Calculated properties

Compound	Space group	Case	Functional	Remark	Result	measured
barium zincate (BaZnO$_{2}$)	#152	-	vdW-DF-cx	-	calculated minimum direct band gap 2.569 eV	-
InScGaN$_{3}$	#44	-	PBEsol	-	hole effective mass (harmonic mean over directions) 0.461 m₀	-
YNbN2	P63/mmc	+1.5% biaxial strain in the (0001) plane	HISS	-	volume 12.2 Å³/atom	-
TlKO$_{2}$	#164	-	PBEsol	-	formation energy per atom -1.07 eV atom⁻¹	-
Rb$_{2}$TeO$_{2}$F$_{4}$	#87	uniaxial [001] strain of -1.6%	PBEsol	-	calculated band gap 3.30 eV	-
Hf$_{3}$SiO$_{8}$	#215	-	PET-OMAD-S+D3(BJ) (machine-learned potential)	-	volume 10.1 Å³/atom	-
Sb$_{4}$O$_{4}$SeS	#6	-	HSE06+D3(BJ)	-	volume 20.2 Å³/atom	-
gallium(III) sulfide (Ga$_{2}$S$_{3}$)	#44	(001) plane strained biaxially by +1%, remaining dimensions unchanged	LDA	-	calculated minimum direct band gap 1.351 eV	unstrained Ga2S3 (monoclinic, Cc): band gap 3.05 eV (single crystal, 300 K, thermoreflectance)
Bi$_{3}$ScSe$_{4}$Cl$_{4}$	#8	-	rVV10	-	conduction-band effective mass 0.31 m₀	-
CuAg	#166	with the lattice vectors of PtCu	r2SCAN	-	DOS near E$_{F}$ (about ±0.2 eV) 0.262 states/eV per atom; average Fermi velocity 12.98 10⁵ m/s; Drude plasma energy ħω_p averaged over directions 9.316 eV; basal-plane Drude plasma energy ħω_p 9.401 eV; intraband plasma energy for polarisation parallel to the c axis 9.143 eV; ρ × λ (directional average) 7.465 10⁻¹⁶ Ω m²	-
Zr6AlN	R-3	-	r2SCAN+D3(BJ)	-	formation energy per atom -0.61 eV atom⁻¹	-
BiCdNa	#216	-	PBEsol	-	volume 29.3 Å³/atom	-
Hf$_{3}$Ta$_{2}$Zr	#123	-	PBEsol	-	formation energy per atom 0.15 eV atom⁻¹	-
Pb$_{5}$SeTe$_{4}$	#12	-	TASK	doubtful	hole effective mass (harmonic mean over directions) 0.161 m₀	-
Nb$_{2}$KRbO$_{6}$	#160	-	r2SCAN	-	mass per unit volume 5.053 g cm⁻³; ⟨d$_{NN}$⟩ 2.066 Å; lattice parameter along the a axis 5.728 Å; c-axis lattice parameter 14.10 Å; mean bond length between the Rb site and its 3 nearest neighbours 2.802 Å	-
Nb8Pd	I4/mmm	-	PBEsol	-	DOS near E$_{F}$ (about ±0.2 eV) 0.874 states/eV per atom; G$_{Hill}$ 54.26 GPa; E$_{Hill}$ 148.7 GPa; C$_{11}$ 275.6 GPa; C$_{12}$ 157.5 GPa; C$_{13}$ 145.6 GPa	-
InAgAu$_{2}$Co	#156	-	LDA	-	DOS near E$_{F}$ (about ±0.2 eV) 0.992 states/eV per atom; spin polarisation near the Fermi level -56.42 %; maximum local spin moment 1.331 μ_B	-
Hg$_{2}$ZnAu$_{6}$Pt$_{3}$	#35	ε$_{biax}$ = -1% in the (100) plane	PET-OMat-S (machine-learned potential)	-	frequency of the lowest Γ-point optical mode (negative values denote imaginary frequencies) 40.68 1/cm	-
Ga$_{2}$AlCd$_{3}$Sb$_{3}$Te$_{3}$	#8	-	PBEsol	-	polycrystalline transverse sound velocity 1.960 km s⁻¹; elastic-constant Debye temperature T$_{D}$ 206.9 K	-
Zn$_{3}$RuFe$_{2}$	#123	-	r2SCAN	-	volume 13.0 Å³/atom	-
PbAgBr$_{3}$	#6	-	r2SCAN	-	volume 36.9 Å³/atom	-
W$_{5}$Al$_{2}$	#166	-	r2SCAN	-	volume 15.6 Å³/atom	-
Al$_{3}$Co	#123	-	PBEsol	-	C$_{13}$ 66.10 GPa; C$_{33}$ 157.9 GPa; C$_{44}$ 10.30 GPa; Drude plasma energy ħω_p averaged over directions 6.224 eV; basal-plane Drude plasma energy ħω_p 6.245 eV; intraband plasma energy for polarisation parallel to the c axis 6.183 eV	-
niobium (Nb)	#70	-	HISS	-	DOS near E$_{F}$ (about ±0.2 eV) 0.855 states/eV per atom; average Fermi velocity 6.480 10⁵ m/s	-